Simulation summary

In the lab, ZrCo6Ge6 (P6/mmm) shows a volume of 13.32 Å³/atom (diffraction). Calculations on ZrCo$_6$Ge$_6$ (P6/mmm) with PET-MAD-S 1.6 (machine-learned potential) yield a volume of 13 Å3/atom.
Experimentally, AgBiO3 (R-3) has a volume of 14.81 Å³/atom (diffraction). With MACE-MPA-0 (machine-learned potential), we obtain for AgBiO$_3$ (R$\bar{3}$) a volume of 15 Å3/atom.
Calculations on WMoS$_2$Se$_2$ (P3m1) with PBE+D3(BJ) yield a volume of 19 Å3/atom.
With PBE+D3(BJ), we obtain for Bi$_3$SbTe$_6$ (Cm) (+1% isotropic strain within the (100) plane) a volume of 33 Å3/atom.
Calculations on Ag$_2$CuIn (P3m1) (-1.5% isotropic strain within the (0001) plane) with DFT-PBEsol yield a volume of 17 Å3/atom.
Calculations on FeCo$_2$Pd (P4mm) with DFT-PBE yield a volume of 12 Å3/atom.
With DFT-r2SCAN, we obtain for BaPbSn$_2$O$_6$ (Amm2) (-0.5% isotropic strain within the (001) plane) a volume of 14 Å3/atom.
Calculations on CoNi$_3$Ge$_4$ (Pm) with DFT-PBEsol yield a volume of 13 Å3/atom.
With DFT (LDA), we obtain for YSc$_2$InN$_4$ (I4/mmm) a volume of 12 Å3/atom.
Calculations on ordered GeS$_{1.5}$Se$_{0.5}$ (P3m1) with optB88-vdW yield a volume of 21 Å3/atom.
In experiments on CaIrO3 (Cmcm), the volume is 11.31 Å³/atom (293 K, diffraction). With DFT-r2SCAN, we obtain for post-perovskite CaIrO$_3$ a volume of 11 Å3/atom.
In experiments on YNbO4 (C2/c), the volume is 12.36 Å³/atom (diffraction). With DFT-PBEsol, we obtain for YNbO$_4$ (P$\bar{4}$m2) a volume of 11 Å3/atom.